Computed values

CuAgAl2S4 in I-4, tetragonal by DFT (LDA) → cell volume per atom 19 Å^3/atom
AlZrCSi in P4/mmm by DFT (r2SCAN) → ΔEf 0.2 eV per atom
AlBPSb in P3m1, trigonal, pressure: 9 GPa by DFT-PBEsol → cell volume per atom 18 Å^3/atom
Zr2Mo2CN in I-4m2, tetragonal by DFT (r2SCAN) → out-of-plane (c-axis) ρλ product 32.35 10⁻¹⁶ Ω m², ν (Hill average) 0.318, longitudinal wave speed cL in a polycrystal 5.965 km/s, aggregate shear-wave velocity VS 3.082 km/s, Debye temperature (elastic) 422.1 K
ordered Li2Se0.75S0.25 in Pm-3m, cubic by r2SCAN+rVV10 → conduction-band effective mass 0.37 m₀
MoH2 in I4/mmm, on the lattice of TiH2 by DFT-PBE → computed energy band gap 0.0 eV
cubic KTO by DFT-PBE → computed energy band gap 2.2 eV [lab value: band gap = 3.5 eV (n-type)]
Rb2PtC2 in P-3m1, trigonal by DFT-PBE → computed minimum direct band gap 1.117 eV
ceria (CeO2) in Fm-3m, +2.25% biaxial strain in the (001) plane by DFT (r2SCAN) → computed minimum direct band gap 2.081 eV [lab value: unstrained CeO2 (cubic fluorite, Fm-3m): smallest direct gap = 3.27 eV (powder, UV-vis absorption)]
PtTe in P63/mmc by DFT-PBEsol (remark: doubtful) → DOS within ~0.2 eV of EF 0.584 states/eV per atom, mean Fermi speed 5.997 10⁵ m/s
NbSiC2 in P-4m2 by DFT-PBEsol → computed energy band gap 0.0 eV
rock-salt tin arsenide, +2% [001] uniaxial strain by DFT-PBEsol → cell volume per atom 24 Å^3/atom